With r2SCAN, we obtain for LaCu2Be2C (space group I4/mmm) an E_f of -0.10 eV atom⁻¹.
Calculations on PtAuTe2 (space group No. 160) with r²SCAN+D4 yield an E_f of -0.18 eV atom⁻¹.
Calculations on Ti2ZnN (space group No. 194) with r2SCAN yield a bulk modulus of 153 GPa.
With Ziman's formula (on r²SCAN's electron-phonon coupling, with PBEsol's spin-orbit correction), we obtain for KBaCu2Sb2 (space group No. 58) a phonon-limited TCR at 300 K (r2SCAN, including any SOC correction) of 0.354 % per K.
With r2SCAN, we obtain for ScB4 (space group No. 127) a modulus of elasticity in shear of 105 GPa and a modulus of elasticity of 265 GPa.
With r2SCAN, we obtain for Li7I6Br (space group No. 146) a volume per atom of 31.7 Å3/atom.
Calculations on Li2ZnAl2(CN2)5 (space group No. 21) with B3LYP (remark: without LO-TO splitting) yield an ω_max(Γ) of 2313 1/cm.
Calculations on CaPdSi3 (space group I4mm) with PBEsol yield a total magnetic moment per atom of 0.00 Bohr magnetons per atom.
Calculations on Ti2GaC (space group No. 166) (spin-orbit: if heavy) with r2SCAN yield a ρ(300 K) for 8 nm × 8 nm wire (r2SCAN, SOC-corrected where applicable) of 20.9 micro-ohm cm.
Calculations on Pt3O4 (space group No. 223) with r2SCAN yield a calculated bandgap of 0.00 eV.
When AlN (P63mc) is measured, the thermal conductivity is 2.5 W/(cm K) (single crystal, 300 K, grown by sublimation). With Boltzmann equation in the hybrid HSE06, we obtain for AlN (space group F-43m) (temperature: 300) an orientation-averaged phonon thermal conductivity at 300 K calculated with the HSE06 hybrid functional of 314.0 W/(m K), a κ_L along the lowest-κ direction at 300 K (HSE06, BTE) of 313.60 W/(m K), a lattice thermal conductivity anisotropy ratio κ_max/κ_min at 300 K (BTE, HSE06) of 1.00, an average phonon linewidth as a percentage of frequency at 300 K from a BTE calculation at the HSE06 level of 0.18 % and a κ_C/(κ_P + κ_C) at 300 K (phonon BTE, HSE06) of 0.57 %.
In experiments on Si2ON2 (Cmc21), the formation enthalpy is -888 kJ/mol (powder, 298.15 K, Knudsen-cell mass spectrometry). With r2SCAN, we obtain for Si2ON2 (space group No. 44) an E_f of -1.80 eV atom⁻¹.
With r²SCAN+rVV10, we obtain for Cs2HgZn2SiTe6 (space group No. 15) a total magnetic moment per atom of 0.00 Bohr magnetons per atom.
With HSE06, with r²SCAN's spin-orbit correction, we obtain for BeAl2GeN4 (space group No. 31) (wavelength: 193, thickness: 2000, diameter: 80, bias: 5, gap: HSE06, bands: semilocal) a calculated absorber energy bandgap (E_g) in the photodiode of 5.23 eV.
Calculations on InTe (space group No. 160) (wavelength: 940, thickness: 600, diameter: 5, bias: 1.2, gap: HSE06, bands: hse06) with AMSET (on HSE06's bands) yield an electron mobility (μ_e) in the PD of 300.2 cm² V⁻¹ s⁻¹ and a μ_h (photodiode) of 224.5 cm² V⁻¹ s⁻¹.
Calculations on La3BiThO4Te (space group Pm) with HSE06 yield a total magnetic moment per atom of 0.00 Bohr magnetons per atom.